Calculated properties

| compound | symmetry | system | lab value | functional | remark | result |
|---|---|---|---|---|---|---|
| Al2Ga4P3Sb3 | Pm | neutral vacancy on the Sb sublattice (V_{Sb}) (next to 1 Al and 3 Ga), 24-atom host supercell | - | SCAN+rVV10 | doubtful: the moment doesn't fit the electron count, so bands are partly filled on this k-mesh | net spin magnetization integrated over the cell 0.535 Bohr magnetons; largest single-site spin moment (m_max) 0.069 Bohr magnetons |
| SnRhZr | P-62c | Bi dopant on a Sn site (Bi_{Sn}), 1 out of 12 | - | HSE06 hybrid DFT | - | substitutional energy 0.8 eV |
| Rb2Cd2SSe2 | C2/m | - | - | r2SCAN meta-GGA | - | calculated minimum direct band gap 1.753 eV |
| PoSbBr | P3m1 | ultrathin sheet, N = 2 layers | - | TPSS | doubtful | valence band maximum below the vacuum level 6.3 eV |
| BiSb3Se4Te2 | Cm | - | - | r2SCAN+D3(BJ) | - | a 7.185 Å; lattice parameter b 12.43 Å; lattice parameter c 19.83 Å |
| Sn2Pd4Mg | R-3m | - | - | HISS | - | DOS near E_F (about ±0.2 eV) 0.349 states/eV per atom |
| α-gadolinium sesquisulfide | - | - | volume 22.06 Å³/atom (293 K, diffraction) | DFT (PBEsol) | - | V/N 21 Å3/atom |
| GeTe2 | I-42d | - | GeTe2 (cubic): optical gap 0.7 eV (film, annealed at 200 °C, crystallised, some Te-Te bonds, Tauc plot) | DFT (PBEsol) | - | calculated electronic band gap 0.0 eV |
| Zr2O | P4_2/mnm | (0 0 1) facet, 9.8 Å slab | - | r2SCAN meta-GGA | - | average distance from each atom to its closest neighbor 2.164 Å; slab thickness between the outermost nuclei 8.136 Å; closest atom–atom distance 2.069 Å |
| alpha-uranium trioxide | P-3m1 | (10-10) facet, 16.3 Å slab | UO3 (P-3m1): band gap 2.26 eV (film, UV-vis spectroscopy) | r2SCAN+D3(BJ) | - | calculated electronic band gap 2.0 eV |
| PdLaSiGe | Amm2 | - | - | r2SCAN meta-GGA | - | DOS near E_F (about ±0.4 eV) 0.388 states/eV per atom; LaPdGe2–LaPdSi2 mixing energy (Cmcm endmembers as reference) 9.436 meV atom⁻¹ |
| Pt2GeBi | Pbcm | (0 1 0) facet, 10.9 Å slab | - | HSE06 hybrid DFT | - | work function 4.4 eV |
| Hg2Cd2SSe3 | P3m1 | Cl dopant on a S site (Cl_{S}), 1 out of 4 | - | HSE06 hybrid DFT | - | calculated largest spacing between adjacent energy levels near the Fermi level 0.333 eV; calculated HOMO-LUMO gap 0.000 eV |
| Ni2RuW2Si4 | P3m1 | - | - | SevenNet-0 (machine-learned potential) | doubtful: it relaxed to a cell whose proportions differ from the given one's by over 8% | V/N 15 Å3/atom |
| BaZnSeS | P2/m | - | - | r2SCAN meta-GGA | - | formation energy -1.5 eV per atom |
| RhYSr3O6 | R-3c | Ca dopant on an Y site (Ca_{Y}), 1 out of 4 | - | HSE06 hybrid DFT | - | calculated largest spacing between adjacent energy levels near the Fermi level 2.480 eV; calculated HOMO-LUMO gap 0.481 eV; net spin magnetization integrated over the cell 1 Bohr magnetons; largest single-site spin moment (m_max) 0.345 Bohr magnetons |
| In2Te | P-3m1 | neutral In-on-Te antisite, 54-atom cell, In-rich | - | OFR2 | doubtful: it includes the strain energy of another functional's geometry | E_f 0.5 eV |
| Sr2In2O5 | C2/m | (100) surface, 14.4 Å film | - | mBEEF | doubtful: it includes the strain energy of another functional's geometry | surface energy σ 0.5 J m⁻² |
| W4Ag | I4/m | Au substituting for Ag, 1 in 5 | - | HSE06 hybrid DFT | - | substitutional energy -0.8 eV |
| GaAlN2 | P3m1 | neutral vacancy on the N sublattice (V_{N}) (next to 1 Al and 3 Ga), 32-atom host supercell | - | HSE06+D3(BJ) | - | calculated largest spacing between adjacent energy levels near the Fermi level 2.159 eV; calculated HOMO-LUMO gap 0.000 eV |
| Rh7Lu4Ge6 | Im-3m | neutral vacancy on the Rh sublattice (V_{Rh}) (6-fold site), 34-atom host supercell | - | HSE06 hybrid DFT | - | DOS near E_F (about ±0.4 eV) 0.393 states/eV per atom |
| Mo2W2S5Te3 | Pm | neutral antisite W on the Mo sublattice (W_{Mo}) (next to 4 S and 2 Te), 24-atom host supercell | - | r2SCAN0 | - | calculated largest spacing between adjacent energy levels near the Fermi level 1.858 eV; calculated HOMO-LUMO gap 1.858 eV |
| W2V2S7Se | Cm | neutral W vacancy (next to 5 S and 1 Se), 24-atom cell | - | r2SCAN+D3(BJ) | - | DOS near E_F (about ±0.4 eV) 0.292 states/eV per atom; electron spin polarization in an energy window around E_F -31.10 %; net spin magnetization integrated over the cell 3.888 Bohr magnetons; largest single-site spin moment (m_max) 0.961 Bohr magnetons |
| HfSSe | C2/c | ultrathin sheet, 1 monolayer | - | DFT-LDA | - | EA 5.3 eV |